Calculated properties

Crystal & Space group & Functional & Remark & Mean atomic volume [Å3/atom] & measured \\
\hline
trigonal FeH₆MgRb₂ & P3̄m1 & DFT (r2SCAN) & - & 15 & - \\
orthorhombic Mn₂O₈WZr & Cmmm & MACE-MPA-0 (machine-learned potential) & not the ground state & 12 & - \\
monoclinic B₂La₄NO₄ & Cm & SevenNet-l3i5 (machine-learned potential) & - & 15 & - \\
rhombohedral Mo₃PtS₃SeTe₄ & R3m & DFT-PBEsol & - & 22 & - \\
monoclinic Ag₃AuBa₃In₂ & Cm & DFT-PBEsol & - & 29 & - \\
hexagonal MgSnZr₆ & P6̄m2 & SCAN+rVV10 & - & 22 & - \\
orthorhombic Ag₂Se₂SiTe₂Zn & Fmm2 & hybrid DFT (HSE06) & - & 27 & - \\
Sr4As3PF4 & Cm & DFT-PBEsol & doubtful: it relaxed to a cell whose proportions differ from the given one's by over 8% & 20 & - \\
monoclinic AsMgPSi & Cc & DFT-PBEsol & - & 22 & - \\
tetragonal CoNi₂PtSi₂ & P4mm & DFT (LDA) & - & 12 & - \\
monoclinic Br₆CdTa₂ & C2/m & rev-vdW-DF2 & - & 26 & - \\
LiTaO2 & P63/mmc & DFT-PBEsol & - & 9 & - \\
HfZrSiGeO8 & I-4m2 & hybrid DFT (HSE06) & - & 11 & - \\
monoclinic Cs₅Na₃Te₈ & Cm & SG4 & doubtful: the cells may differ in a second way, such as a distortion that only some of them made, so their differences needn't come from the stated change & 40 & - \\
rhombohedral Ag₂Co₃PdSb₆ & R3̄ & HSE12 & - & 19 & - \\
tetragonal Pd₅ScZn₄ & P4/mmm & DFT-PBEsol & - & 14 & - \\
D019 MoRh₃ & - & MACE-MPA-0 (machine-learned potential) & - & 14 & volume 14.02 Å³/atom (diffraction) \\
Sc3MoN4 & P2/c & DFT-PBEsol & - & 11 & - \\
monoclinic B₄Mn₃ & C2/m & DFT-PBEsol & - & 8 & B4Mn3 (Immm): volume 8.24 Å³/atom (diffraction) \\
monoclinic AuClF & C2/c & optB88-vdW & - & 20 & - \\
BaCa2MgSn2O8 & P-3 & DFT-PBEsol & - & 14 & - \\
MgZnGeSiAs4 & I-4 & MACE-MPA-0+D3(BJ) (machine-learned potential) & - & 23 & - \\
Hf3ZrMn2GaSb2 & Amm2 & PET-OMat-S (machine-learned potential) & not the ground state & 21 & - \\
monoclinic Ge₂Ni₂PdPt & P2₁/m & DFT (r2SCAN) & - & 14 & - \\
monoclinic CoFeGe₂Sc₄Si₂ & Cm & hybrid DFT (HSE06) & - & 16 & - \\
rhombohedral CaIn₃MgSr₃ & R3m & DFT-PBEsol & - & 31 & - \\
Sn2Ge2S3Se5 & Pm & HSE06+D3 & - & 24 & - \\
tetragonal Al₂Ir₄MgZn & I4/mmm & DFT-PBEsol & - & 14 & - \\
monoclinic Pb₃S₂Se & P2₁/m & PET-MAD-S 1.6 (machine-learned potential) & - & 28 & - \\
monoclinic CaMg₈Pt₄Sr₂Y & Cm & DFT (r2SCAN) & - & 23 & - \\
orthorhombic AsCdSbSn & I2₁2₁2₁ & DFT (r2SCAN) & - & 32 & - \\
monoclinic Ga₄Nb₃O₁₆Ta & C2 & hybrid DFT (HSE06) & - & 11 & - \\